First-principles data

r2SCAN meta-GGA predicts that P_O (site 1 of 5) in strontium titanium oxide Sr₄Ti₄O₁₁ (Pmm2, #25) (substituted fraction x = 1/22) has a mean density of states in a window of roughly ±0.4 eV centred on EF of 0.259 states/eV per atom, an electron spin polarization in an energy window around EF of 55.94 %, a net spin magnetization integrated over the cell of 2.989 μ_B and a largest single-site spin moment (m_max) of 0.533 μ_B.
HSE06+D3 predicts that an isolated sheet of InBiSb₂Se₆ (Cm, #8) (2-layer) (remark: doubtful) has an ionization potential of 5.59 eV.
HSE06 hybrid DFT gives lanthanum yttrium oxide (R3̄, #148) a calculated E_gap of 5.55 eV.
PBEsol+U predicts that the (100) surface plane of thulium nickel phosphide TmNi₂P₂ (I4/mmm, #139) (d_slab = 3.8 Å) has a work function Φ of 3.83 eV.
HSE06+D3(BJ) gives Ni₂PTe₂ (P6₃/mmc, #194) a calculated E_gap of 0.00 eV.
DFT (PBEsol) gives the vanadium nickel silicide V₃Ni₄Si₄ (Immm, #71) an a of 3.604 Å, a b-axis lattice constant of 6.248 Å and a unit cell dimension c of 11.75 Å.
r2SCAN meta-GGA predicts that neutral Vac_Pd (site 1 of 4) in intermetallic TaPd₉Zn₂ (P4/mmm, #123) (supercell of 48 atoms) has a mean radial shift ⟨Δr⟩ of the defect's first neighbours (negative if inward) of -0.066 Å and a largest displacement magnitude among host-lattice atoms of 0.085 Å.
r²SCAN+D3(BJ) gives the (110) surface plane of intermetallic VPd₂Zn (P4/mmm, #123) (d_slab = 3.9 Å) a surface formation energy of 2.30 J m⁻².
HSE06 hybrid DFT predicts that the (100) surface plane of NbSrNO₂ (I4cm, #108) (d_slab = 5.5 Å) has a calculated E_gap of 3.66 eV. As measured, bulk NbSrNO2 (alloy, I4/mcm) has a band gap of 1.9 eV (optical absorption edge).
DFT (PBEsol) predicts that intermetallic Fe₃Co₄ (I4/mmm, #139) has a mean density of states in a window of roughly ±0.4 eV centred on EF of 0.811 states/eV per atom, an electron spin polarization in an energy window around EF of -57.41 % and a largest single-site spin moment (m_max) of 2.736 μ_B.
SevenNet-l3i5 (machine-learned potential) gives Zr_Sc (12-fold site) in intermetallic Sc₅Pd₂Au (I4/mcm, #140) (substituted fraction x = 1/20) a substitutional energy of 0.40 eV.
DFT (PBEsol) gives neutral Vac_Pt (site 2 of 3) in platinum boride Pt₃B (P222₁, #17) (Pt-rich limit, 32-atom supercell) an energy of formation of 1.38 eV.
vdW-DF2 gives neutral Li_Na in sodium lithium indium fluoride NaLi₂InF₆ (R3, #146) (supercell of 40 atoms) a calculated widest band gap in the vicinity of the Fermi level of 5.349 eV and a calculated energy gap between occupied and unoccupied states of 5.349 eV.
r2SCAN meta-GGA predicts that ordered Sr₀.₅Ca₀.₅Ag₃ (Pmm2, #25) has a formation energy per atom of -0.18 eV per atom.
r2SCAN meta-GGA predicts that Zn_Co in intermetallic V₃Co (Pm3̄n, #223) (substituted fraction x = 1/8) has a mean density of states in a window of roughly ±0.4 eV centred on EF of 1.021 states/eV per atom.
PBEsol+DMFT predicts that intermetallic Hf₂Fe₃Al (P6₃/mmc, #194) has a maximum long-time d-shell magnetic moment in the paramagnetic phase of 0.909 μ_B and a largest unscreened (instantaneous) d-shell local moment of 1.953 μ_B.
optB88-vdW gives the (100) surface plane of intermetallic Ba₃Sr₂Ca (Cmmm, #65) (d_slab = 13.3 Å) a work function Φ of 2.43 eV.
DFT (PBEsol) predicts that the (110) surface plane of potassium tetrafluoropalladate(II) (C2/m, #12) (d_slab = 10.0 Å) has a CBM depth below vacuum of 2.62 eV.
r2SCAN meta-GGA gives the (010) surface plane of intermetallic W₄Ni₃ (Cm, #8) (d_slab = 4.0 Å) (remark: doubtful: the cell's symmetry or starting geometry may have kept it from a lower structure) a work function Φ of 4.41 eV.
EAM (force field) predicts that intermetallic Co₄Pd₂Ni (R3m, #160) has an elastic stiffness coefficient c44 of 55.92 GPa, a Hill-averaged Poisson ratio of 0.344, a longitudinal sound velocity vl (polycrystalline) of 5.102 km s⁻¹, a transverse sound velocity vt of the polycrystalline aggregate of 2.486 km s⁻¹ and an elastic Debye temperature θD of 359.7 K.
DFT-LDA predicts that the (110) surface of InNiSb (F-43m) (6.6 Å film) has a work function Φ of 4.61 eV.
r2SCAN meta-GGA predicts that Al8PNAs2Bi2Sb2 (Pm) (remark: doubtful: the cell and its end members may not have kept one structure) has an energy of mixing ΔE_mix (reference states: Al₄PAsBiSb and Al₄NAsBiSb, both in space group Pm) of 68.87 meV atom⁻¹.
HSE06+D3(BJ) predicts that Bi2Sb4SeTe8 (C2/m) (remark: doubtful: it includes the strain energy of another functional's geometry) has a formation energy per atom of -0.17 eV per atom.
r2SCAN meta-GGA gives AgBF4 (Cmcm) a calculated widest band gap in the vicinity of the Fermi level of 3.560 eV and a calculated energy gap between occupied and unoccupied states of 3.560 eV.
SCAN+rVV10 gives Pb_Sr in strontium orthostannate (Cmce, #64) (substituted fraction x = 1/8) a calculated widest band gap in the vicinity of the Fermi level of 3.380 eV and a calculated energy gap between occupied and unoccupied states of 3.380 eV. Measurements on undoped Sr2SnO4 (Cmce) find an optical gap of 4.6 eV (roughly, at an unstated temperature, by optical absorption).
SCAN+rVV10 predicts that the (110) surface plane of intermetallic ZrRuRhGa (F4̄3m, #216) (d_slab = 6.6 Å) (remark: doubtful: it includes the strain energy of another functional's geometry) has a surface formation energy of 2.42 J m⁻².
HSE06 hybrid DFT gives lanthanum diselenide (C2/m, #12) a calculated widest band gap in the vicinity of the Fermi level of 2.027 eV and a calculated energy gap between occupied and unoccupied states of 2.027 eV. When LaSe2 (P21/c) is measured, the band gap is 1.06 eV (film, optical transmission).
HSE06 hybrid DFT gives the (010) surface plane of Sn₃Ge₂Si (Cm, #8) (8.6 Å film with H-terminated surfaces) (remark: doubtful: this k-mesh is coarse for a metal) an ionization potential of 4.94 eV.
DFT-LDA gives Pd3Sn2S2 (I213) a mean density of states in a window of roughly ±0.4 eV centred on EF of 0.343 states/eV per atom.
r2SCAN meta-GGA predicts that Te substituting for P in HfP2S6 (Fdd2) (1 in 8) has a substitutional energy of 2.69 eV.
DFT (PBEsol) gives the (101̄0) surface plane of intermetallic LaPdCd (P6̄2m, #189) (d_slab = 13.2 Å) a mean density of states in a window of roughly ±0.2 eV centred on EF of 0.799 states/eV per atom.
TASK gives a neutral C vacancy in RbCrC2O6 (R-3) (40-atom cell) a net spin magnetization integrated over the cell of 8 μ_B and a largest single-site spin moment (m_max) of 3.075 μ_B.